formula, space group, case, theory, remark, result, measured
Cd7MgSe3Te5, Cm, +1% uniaxial strain along [010], PBE, -, lattice constant a 14.87 Å; lattice constant b 9.196 Å; lattice constant c 7.858 Å; density 5.212 g/cm³; mean distance to the nearest neighbour 2.750 Å; shortest distance from Mg to its first shell of neighbours 2.666 Å, -
cubic SrTiO3, Pm-3m, -, PBEsol, -, mean electron mass 0.54 electron masses, "electron mass 1.8 mₑ (roughly, a density-of-states mass, at light doping, below 9 K, from the electronic specific heat, on Nb-doped single crystals)"
ReO3-type MoO3, Pm-3m, -, r2SCAN, doubtful: two programs disagree under PBEsol, volume 13.6 Å³ per atom, MoO3 (Pnma): volume 12.69 Å³/atom (diffraction)
L12 Ni3Mn, -, -1.5% biaxial strain in the (001) plane, SevenNet-l3i5 (machine-learned potential), -, "energy relative to the unstrained cell 3.189 meV/atom; mean in-plane stress, positive in tension -3.096 GPa", -